r2SCAN gives Cd2MgSTe2 (P3m1) a lowest zone-centre optic mode frequency (negative when imaginary) of 30.50 cm-1, an isotropic average of the lattice thermal conductivity tensor at room temperature of 5.263 W/mK, a κL (⊥ c, 300 K) of 5.386 W/mK, a lattice thermal conductivity in the c direction at room temperature of 5.017 W/mK and an average κL at room temperature (isotopically pure) of 5.378 W/mK.
MS1 predicts that NiAl2 (Fm-3m) (remark: doubtful) has a density of states within about 0.4 eV of the Fermi energy of 0.372 states/eV per atom.
PBEsol predicts that VGe (P213, #198) (at the lattice parameters of TaGe) has a resistivity ρ at 300 K of 55 uOhm cm.
PET-MAD-S 1.6 (machine-learned potential) predicts that MgZrN2 (I41/amd, #141) ((001)-plane biaxial strain: -3%, cell clamped out of plane) has a strain energy of 37.48 meV atom⁻¹ and a mean biaxial stress (tension positive) of -19.02 GPa.
r2SCAN+SOC gives V4PdSi5 (P4/mmm, #123) a ΔEf of -0.2 eV/atom.
PBEsol gives MgLa4Cu (P4/mmm) a compression modulus of 30 GPa.
r2SCAN gives ordered Sn0.2Ge0.7Si0.1 (Cm, #8) an average volume per atom of 25 Å3/atom.
LDA gives AlBN2 (Pm, #6) (ε_[100] = +2%, uniaxial) a lowest zone-centre optic mode frequency (negative when imaginary) of 282.6 cm-1.
r2SCAN predicts that AuInSb2 (P4/mmm, #123) has a ΔEf of 0.2 eV/atom.
HSE03 gives In2Ga2N3As (Pmm2) (+3.6% biaxial strain in the (010) plane) a density of states within about 0.2 eV of the Fermi energy of 0.102 states/eV per atom, a strain energy of 28.60 meV atom⁻¹ and a mean biaxial stress (tension positive) of 7.635 GPa.
When SrV2O6 (Pnma) at ambient pressure is measured, the volume is 12.49 Å³/atom (diffraction). rev-vdW-DF2 gives SrV2O6 (C2/m, #12) (4 GPa) an average volume per atom of 13 Å3/atom.
SCAN+rVV10 predicts that SnGeSSe (R3m, #160) (0.5 GPa) has an average volume per atom of 24 Å3/atom.
vdW-DF3-opt1 predicts that V5Mo2 (I4/mmm, #139) (2.5 GPa) has an average volume per atom of 13 Å3/atom.
r2SCAN gives WGe (P213, #198) (remark: without LO-TO splitting) a highest-frequency Γ mode without LO–TO splitting of 296 cm-1.
r2SCAN predicts that β-ZrMo2O8 (ε = -2.25% along [001], all other strain components zero) (remark: without LO-TO splitting) has a highest-frequency Γ mode without LO–TO splitting of 1026 cm-1.
r2SCAN+D3(BJ) gives SbNS2Cl6 (Immm) a lowest zone-centre optic mode frequency (negative when imaginary) of 12.96 cm-1.
vdW-DF-cx gives MgZnSc4O8 (R3m) a calculated minimum direct band gap of 3.942 eV.
PBEsol predicts that Ga4Al3As3Sb4 (R3m) (on the lattice of Ga4Al3P3Sb4) has a lowest zone-centre optic mode frequency (negative when imaginary) of 28.19 cm-1.
HSE06 predicts that MgPb3SnTe5 (R3m, #160) has a me* of 0.15 m₀.
r2SCAN gives AlB2N3 (P3m1, #156) (3 GPa) a change in cell volume of -0.997 %.
PET-OMat-S (machine-learned potential) predicts that LiZnP (P63mc) has a lowest zone-centre optic mode frequency (negative when imaginary) of 107.7 cm-1, an isotropic average of the lattice thermal conductivity tensor at room temperature of 4.122 W/mK, a κL (⊥ c, 300 K) of 4.011 W/mK, a lattice thermal conductivity in the c direction at room temperature of 4.345 W/mK and an average κL at room temperature (isotopically pure) of 4.177 W/mK.
PBEsol predicts that NbAu2Zn3 (P4/mmm, #123) has an average volume per atom of 15 Å3/atom.
PBEsol+D3(BJ) gives BeZn2SeTe2 (P63mc, #186) a calculated minimum direct band gap of 0.813 eV.
LAK gives InAlGaAs2P (Cm, #8) a me* of 0.18 m₀.